Simulation summary

| compound | space group | theory | volume per atom [A^3/atom] | expt. |
|---|---|---|---|---|
| Li6TcO6 | P-1 | DFT (r2SCAN) | 9.6 | - |
| Ba2GaSbO | P2_1/m | r2SCAN+rVV10 | 29.9 | - |
| BaSr6Ca2 | C2/m | DFT (r2SCAN) | 54.6 | - |
| Sc6MgPt5 | Immm | DFT (r2SCAN) | 18.2 | - |
| AcON | C2/m | DFT (r2SCAN) | 17.4 | - |
| Ba4BiIr3O12 | C2/m | DFT (r2SCAN) | 15.0 | volume 15.07 Å³/atom (298 K, diffraction) |
| BaLaTe2 | R-3m | r2SCAN+rVV10 | 37.7 | - |
| C2H3N5O2 | P2_12_12_1 | r2SCAN+rVV10 | 9.2 | volume 9.82 Å³/atom (293 K, diffraction) |
| Y3In2Al | P4/mmm | DFT (r2SCAN) | 25.4 | - |
| CsTiPSe5 | P-1 | r2SCAN+rVV10 | 29.1 | - |
| Ba3TiMoO8 | R3m | DFT (r2SCAN) | 16.8 | - |
| La2Pd3Zn | Fmmm | DFT (r2SCAN) | 22.5 | - |
| MoNiGe | Pnma | DFT (r2SCAN) | 13.4 | - |
| K2CeHfS4 | P2/m | r2SCAN+rVV10 | 24.7 | - |
| Ca3Mg7Rh4 | C2/m | DFT (r2SCAN) | 20.8 | - |
| Ba5GaI5 | C2/m | r2SCAN+rVV10 | 47.0 | - |